Computed values

formula; space group; system; theory; remark; result; lab value
ordered Mg0.5Zn0.5O; P3m1, No. 156; (11-20) surface, 8.2 Å thin film; DFT-PBE; -; "mean nearest-neighbor separation 1.941 Å; film thickness measured between the outermost atomic centers 6.618 Å; minimum atomic pair distance r_min 1.880 Å"; -
ordered MoS1.5Se0.5; Cm, No. 8; ultrathin sheet, 2 layers thick; HSE06@PBE; -; calculated smallest valence-to-conduction band gap at the same k-point 1.821 eV; -
CdCl2; P-4m2, No. 115; ultrathin sheet, 1L nanosheet; r2SCAN+rVV10; -; electron effective mass 0.56 m₀; -
RbKSe3; P1, No. 1; Se-site Te (Te(Se)) (site 2 of 4), substitution level 1/18; PBE+D3; doubtful: it includes the strain energy of another functional's geometry; energy of substitution 0.40 eV; -
Ta2V; I4/mmm, No. 139; -; DFT-PBEsol; -; "density of states N(E) averaged over approximately E_F ± 0.2 eV 1.470 states/eV per atom; average electron speed at the Fermi level 4.121 10⁵ m/s"; -
Li2CrO3; Cc, No. 9; (010) surface, 12.7 Å thin film; DFT-PBE; -; net magnetic moment μ 0.33 Bohr magnetons per atom; -
ordered Sc0.5In0.5N; P4/mmm, No. 123; (110) surface, 11.4 Å thin film; DFT-PBEsol; -; surface energy γ 1.04 J m-2; -
ordered W0.5Mo0.5Si2; Cmme, No. 67; (110) surface, 7.8 Å thin film; PET-OMAD-S (machine-learned potential); -; surface energy γ 2.71 J m-2; -
CdZnSe2; P3m1; (11-20) surface, 12.4 Å film; DFT (r2SCAN); -; EA 4.05 eV; -
monoclinic NaOH; -; -; DFT (r2SCAN); -; minimum atomic pair distance r_min 0.962 Å; -
Ge2SiN4; Cc, No. 9; neutral Si on the Ge site (Si(Ge)) (site 2 of 2), pure-element reservoirs, 28-atom supercell; DFT-PBE; doubtful: it includes the strain energy of another functional's geometry; formation energy E_f -2.45 eV; -
PbSe; -; (110) surface slab, approximately 13 Å thick, with Sn on the outermost Pb sites; DFT (LDA); -; IP 5.19 eV; -
Cu; Fm-3m; (110) surface, 8.8 Å film; DFT-PBE; doubtful; density of states N(E) averaged over approximately E_F ± 0.2 eV 0.318 states/eV per atom; -
zinc-blende GaAs; F-43m; (110) surface, 12.2 Å film; HSE06@PBE; -; EA 3.86 eV; electron affinity 4.07 eV (single crystal, (110) face, photoelectric threshold minus gap)
CdGa2S4; C2, No. 5; -; DFT-PBEsol; -; electron effective mass 0.21 m₀; CdGa2S4 (I-4): electron mass 0.21 m_e (single crystal, along c, 10 K, analysis of measured exciton spectra)
Ga2Al3P2As3; Imm2; -; DFT-PBEsol; -; "polycrystalline P-wave velocity 5.915 km/s; v_t (polycrystal) 3.361 km/s; Debye temperature from elastic constants 398.3 K"; -
InGaAl2N4; Cm, No. 8; (010) surface, 8.1 Å thin film; DFT-PBE; -; IP 5.45 eV; -
Li4SSe; R-3m; (11-20) surface, 10.4 Å film; hybrid DFT (HSE06); -; IP 5.93 eV; -
K3NaTeSO8; P3m1, No. 156; -; DFT-PBEsol; doubtful: the cell and its end members may not have kept one structure; E_mix (ref. K3NaS2O8 and K3NaTe2O8, both P-3m1) 18.97 meV per atom; -
CsCl-type CaTl; Pm-3m, No. 221; neutral H interstitial (H(i)), periodic cell with 32 atoms; DFT-PBE; -; density of states N(E) averaged over approximately E_F ± 0.4 eV 0.493 states/eV per atom; -
InGa3Se4; Cm; sheet, 2 layers; DFT (LDA); -; electron effective mass 0.14 m₀; -
Ti2SnN3Br; P4/mmm, No. 123; -; PET-OMat-S (machine-learned potential); -; formation energy from the elements -0.65 eV per atom; -
YNbO4; P2/c, No. 13; neutral O vacancy (V(O)) (3-fold site), periodic cell with 24 atoms; DFT-PBEsol; -; "calculated largest E_g near the Fermi energy 2.758 eV; calculated occupied-unoccupied gap 0.567 eV"; undoped YNbO4 (C2/c): optical gap 4.4 eV (luminescence excitation spectrum)
wurtzite CdS; P6_3mc, No. 186; S-site As (As(S)), 5.56% As doping, -0.8% biaxial strain in the (0001) plane; DFT (LDA); -; "calculated largest E_g near the Fermi energy 0.660 eV; calculated occupied-unoccupied gap 0.000 eV"; undoped CdS (P63mc): band gap 2.4 eV (295 K)
Y2Sc2InN5; C2/m; (100) surface, 14.1 Å film; DFT (LDA); -; "mean nearest-neighbor separation 2.176 Å; film thickness measured between the outermost atomic centers 12.82 Å; minimum atomic pair distance r_min 1.988 Å"; -
PtNiGe2; P2_1/c, No. 14; (010) surface, 5.9 Å thin film; DFT-PBE; -; density of states N(E) averaged over approximately E_F ± 0.2 eV 0.387 states/eV per atom; -
Li2F; P-3m1, No. 164; (11-20) surface, 5.8 Å thin film; DFT-PBE; -; density of states N(E) averaged over approximately E_F ± 0.2 eV 0.159 states/eV per atom; -
MnP-type CrP; -; (100) surface, 10.6 Å thin film; DFT-PBE; doubtful; work function Φ 4.89 eV; -
Ti2HfCN2; Imm2, No. 44; Ti-site Pb (Pb(Ti)) (site 2 of 2), substitution level 1/10; DFT-PBEsol; -; density of states N(E) averaged over approximately E_F ± 0.4 eV 0.340 states/eV per atom; -
rhombohedral MoS2; -; ultrathin sheet, 1L nanosheet; DFT (LDA); -; calculated electronic band gap 1.68 eV; -
ordered HgS0.8Te0.2; I-4m2, No. 119; Te-site Bi (Bi(Te)), substitution level 1/5; LAK; doubtful: the moment doesn't fit the electron count, so bands are partly filled on this k-mesh; calculated occupied-unoccupied gap 0.000 eV; -
In2Al3P2As3; R3m, No. 160; (11-20) surface, 6.1 Å thin film; DFT-PBEsol; -; EA 4.91 eV; -